LaLuGa₂O₆ (space group P4/mmm) by SevenNet-0 (machine-learned potential) => Hill shear modulus 46.52 GPa, Young's modulus (Voigt–Reuss–Hill average) 128.7 GPa, C11 284.1 GPa, C12 142.8 GPa, C13 124.9 GPa, C33 304.5 GPa
MoNbCN (space group P3m1) by PET-OMAD-S (machine-learned potential) => Hill shear modulus 198.0 GPa, Young's modulus (Voigt–Reuss–Hill average) 491.6 GPa, C11 544.5 GPa, C12 186.9 GPa, C13 168.7 GPa, C33 736.5 GPa
CdHgS2 (space group P-4m2), on the lattice of CdHgSe2 by PET-OMat-S (machine-learned potential) => Hill shear modulus 15.20 GPa, Young's modulus (Voigt–Reuss–Hill average) 37.81 GPa, C11 49.05 GPa, C12 6.85 GPa, C13 17.89 GPa, C33 38.19 GPa
Cr₂CO (space group R3̄m) by PET-OMat-S (machine-learned potential) (remark: not the ground state) => Hill shear modulus 112.3 GPa, Young's modulus (Voigt–Reuss–Hill average) 267.0 GPa, C11 284.4 GPa, C12 33.66 GPa, C13 89.86 GPa, C33 302.2 GPa
HgZnSeTe (space group R3m) by Stillinger-Weber (force field) => Hill shear modulus 20.69 GPa, Young's modulus (Voigt–Reuss–Hill average) 54.98 GPa, C11 79.52 GPa, C12 38.66 GPa, C13 38.25 GPa, C33 91.97 GPa
SnPb₃Te₄ (space group Pm3̄m) by PBEsol (remark: doubtful) => Hill shear modulus 28.40 GPa, Young's modulus (Voigt–Reuss–Hill average) 70.68 GPa, C11 130.7 GPa, C12 3.83 GPa, C44 15.44 GPa, Hill-averaged Poisson ratio 0.245
CuAu-type InGaP₂ by MACE-MPA-0 (machine-learned potential) => Hill shear modulus 36.22 GPa, Young's modulus (Voigt–Reuss–Hill average) 93.49 GPa, C11 126.9 GPa, C12 38.46 GPa, C13 57.80 GPa, C33 108.5 GPa
Y6InBN8 (space group C2/m) by PET-MAD-S 1.6 (machine-learned potential) => Hill shear modulus 45.79 GPa, Young's modulus (Voigt–Reuss–Hill average) 120.3 GPa, Hill-averaged Poisson ratio 0.314, longitudinal sound velocity v_l (polycrystalline) 5.661 km s⁻¹, transverse wave speed c_T in a polycrystalline solid 2.948 km s⁻¹, Debye temperature (elastic) 396.5 K
MgZnAsI (space group P3m1) by SevenNet-0 (machine-learned potential) => Hill shear modulus 6.90 GPa, Young's modulus (Voigt–Reuss–Hill average) 19.18 GPa, C11 44.33 GPa, C12 29.53 GPa, C13 17.39 GPa, C33 44.09 GPa
C15 MgZn₂ (space group Fd3̄m) by PET-OMAD-S (machine-learned potential) => Hill shear modulus 34.85 GPa, Young's modulus (Voigt–Reuss–Hill average) 89.17 GPa, C11 101.3 GPa, C12 50.27 GPa, C44 42.93 GPa, Hill-averaged Poisson ratio 0.279 [measured: MgZn2 (P63/mmc): shear modulus 32.6 GPa (single crystal, Hill average of measured single-crystal elastic constants), Poisson's ratio 0.27 (single crystal, from measured single-crystal elastic constants); MgZn2 (hexagonal Laves, P63/mmc): Young's modulus 68.65 GPa (polycrystal)]
CSiO₄ (space group F4̄3m) by PBE => Hill shear modulus 67.32 GPa, Young's modulus (Voigt–Reuss–Hill average) 178.9 GPa, C11 227.8 GPa, C12 146.8 GPa, C44 94.63 GPa
SnSi4C5 (space group I-4m2) by PBEsol => Hill shear modulus 154.8 GPa, Young's modulus (Voigt–Reuss–Hill average) 369.7 GPa, C11 447.0 GPa, C12 29.43 GPa, C13 129.9 GPa